Simulation summary

HSE06+D3 predicts that SnGeO3 (R-3, rhombohedral) has a cell volume per atom of 14 Å3/atom.
r²SCAN+D4 predicts that Al2Si2O5(OH)4 (P1) has a cell volume per atom of 10 Å3/atom. In experiments on Al2Si2O5(OH)4 (P1), the volume is 9.67 Å³/atom (2 K, diffraction).
r²SCAN predicts that Rh2NiTe2 (Ibam, orthorhombic) has a cell volume per atom of 17 Å3/atom.
r²SCAN predicts that ordered Cu3Ta0.5Nb0.5Se4 (P-4m2, tetragonal) has a cell volume per atom of 23 Å3/atom.
r²SCAN gives Rh6ScP4 (P-6, hexagonal) a cell volume per atom of 14 Å3/atom.
r²SCAN+rVV10 predicts that Zn2Ni4Y3 (Amm2, orthorhombic) has a cell volume per atom of 17 Å3/atom.
r²SCAN gives Ni6La12Sb (Im-3, cubic) a cell volume per atom of 28 Å3/atom.
r²SCAN+rVV10 predicts that La2OC2N4 (C2/c, monoclinic) has a cell volume per atom of 14 Å3/atom. Experiment gives it a volume of 13.86 Å³/atom (diffraction).
r²SCAN gives Al4CdAs4S (Cm, monoclinic) a cell volume per atom of 23 Å3/atom.
r²SCAN predicts that Cr2LaSi2C (P4/mmm, tetragonal) has a cell volume per atom of 15 Å3/atom.
r²SCAN+rVV10 gives Ga2MgSe2S2 (R-3m, rhombohedral) a cell volume per atom of 22 Å3/atom.
r²SCAN predicts that Ga3PtLa (I4mm, tetragonal) has a cell volume per atom of 20 Å3/atom.
HSEsol predicts that ordered CuGa0.5Al0.5Te2 (I-4, tetragonal) has a cell volume per atom of 27 Å3/atom.
r²SCAN gives OsTi5 (Cmmm, orthorhombic) a cell volume per atom of 16 Å3/atom.
vdW-DF-cx predicts that D022 Ga3Ta has a cell volume per atom of 16 Å3/atom. In experiments on it, the volume is 16.05 Å³/atom (diffraction).
HSE06 predicts that Mg5Ca3Si8O24 (P1, triclinic) has a cell volume per atom of 11 Å3/atom.
PBEsol gives Sc6MnBi2 (P-62m) a cell volume per atom of 22 Å3/atom.
r²SCAN predicts that HgAg2GeSeS3 (Pmn2_1, orthorhombic) has a cell volume per atom of 24 Å3/atom.
r²SCANh gives HgZn2S3 (Fdd2) a cell volume per atom of 21 Å3/atom.
r²SCAN predicts that CuLaSb2 (P4/nmm, tetragonal) has a cell volume per atom of 25 Å3/atom.
r²SCAN gives CaAs2O6 (P-31m, trigonal) a cell volume per atom of 12 Å3/atom.
r²SCAN predicts that trigonal SrGe2 has a cell volume per atom of 25 Å3/atom. Experiment gives SrGe2 (P-3m1) a volume of 25.11 Å³/atom (diffraction).
r²SCAN predicts that Y2Si3 (Imm2) has a cell volume per atom of 22 Å3/atom.
r²SCAN+rVV10 gives Pb2AsI (R-3m, rhombohedral) a cell volume per atom of 33 Å3/atom.